Within PBEsol, Mg2CdZnSe4 [C2/m] is found to have an E_form of -0.82 eV/atom. Heusler VNi2Sn [Fm-3m] was studied in SevenNet-0 (machine-learned potential), where its V/N equals 13.8 Å3/atom. Measurements on it find a volume of 13.74 Å³/atom (diffraction). Within PBE, H₃LuO₃ [#173] (+3% (11-20) biaxial strain, out-of-plane dimension fixed) (remark: doubtful: a control may not isolate what it is meant to, or may not be quite as described) is found to have a reciprocal of the direction-averaged inverse hole effective mass of 1.049 m₀. Within LDA, BiAs3Se2Te4 [Cm] (on the lattice of BiSb3Se2Te4) (remark: doubtful: the gap is so narrow that the bands may be crossed or inverted) is found to have a calculated VBM–CBM gap of 0.10 eV. Si₄TaTi [#6] was studied in LDA, where its V/N equals 14.1 Å3/atom. Ag₂In₂S₅Zn [#156] was studied in PBE+D3(BJ), where its DOS within ~0.4 eV of EF equals 0.306 states/eV per atom. GeN₄Sn₂ [#6] (at 6 gigapascals) was studied in PBEsol, where its CBM effective mass equals 0.16 m₀. Within PBEsol, BaCaO₆Ti₂ [#123] ((001) plane strained biaxially by +1.5%) is found to have an a of 3.977 Å, a unit cell dimension c of 7.748 Å, a mass per unit volume of 5.003 g/cm^3, an average nearest-neighbor distance ⟨dNN⟩ of 2.110 Å, a shortest Ti nearest-neighbour distance of 1.878 Å and a distance from titanium to the furthest atom in its first coordination sphere of 1.996 Å. PbSSeSn [#25] was studied in PBEsol, where its distance from sulfur to the furthest atom in its first coordination sphere equals 3.253 Å. BaO₆Sc₂Sn [#155] was studied in r²SCAN (remark: doubtful), where its reciprocal of the direction-averaged inverse hole effective mass equals 1.895 m₀. GeSi2N4 [Cc] (+1% uniaxial strain along [010], other dimensions held) was studied in GFN1-xTB (tight binding), where its CBM effective mass equals 0.67 m₀. Within Tersoff (force field), GeSi₇ [#115] ((001) plane strained biaxially by -1%) is found to have a V/N of 20.1 Å3/atom. Within PBE+D3(BJ), GaIn₃S₂Se₂ [#156] (at 6 gigapascals) is found to have a lowest zone-center optical phonon frequency (negative if imaginary) of 33.36 1/cm. Within PET-OMat-S (machine-learned potential), B2 AlIr is found to have a V/N of 13.7 Å3/atom. Within PBE, Pb2SnTiO6 [P4mm] is found to have a CBM effective mass of 0.54 m₀. Al₂Ru [#164] was studied in revPBE, where its DOS within ~0.2 eV of EF equals 0.630 states/eV per atom and its ⟨vF⟩ equals 4.931 10⁵ m/s. Within PBEsol, Ba₂O₉SrTi₃ [#6] ((001) plane strained biaxially by -2.4%) is found to have a CBM effective mass of 0.58 m₀. A freestanding sheet of HfS₄Ti was studied in PBEsol, where its reciprocal of the direction-averaged inverse hole effective mass equals 0.174 m₀ and its average in-plane Young's modulus of the sheet equals 80.41 N/m. Within HSEsol, AlInN₃Sc [#156] is found to have a calculated direct gap Eg,dir of 2.681 eV. Within PBEsol, C₃HfNbTa [#164] (P-3m1-type order, 33% pairs of dissimilar atoms) is found to have a DOS within ~0.4 eV of EF of 0.301 states/eV per atom. S₂SnTaTe₂ [#187] was studied in optB86b-vdW, where its DOS within ~0.2 eV of EF equals 0.572 states/eV per atom. Within PBE+rVV10L, S₄SnZr [#164] (remark: doubtful: it includes the strain energy of another functional's geometry) is found to have an E_form of -1.04 eV/atom. CuScCr2Se6 [R3] was studied in PBEsol, where its mass per unit volume equals 5.929 g/cm^3, its average nearest-neighbor distance ⟨dNN⟩ equals 2.494 Å, its a equals 6.145 Å, its unit cell dimension c equals 17.63 Å and its mean Sc-site bond distance (CN = 7) equals 2.675 Å. CdO₅Zn₄ [#8] ((001) plane strained biaxially by +0.8%) was studied in vdW-DF, where its calculated direct gap Eg,dir equals 0.718 eV.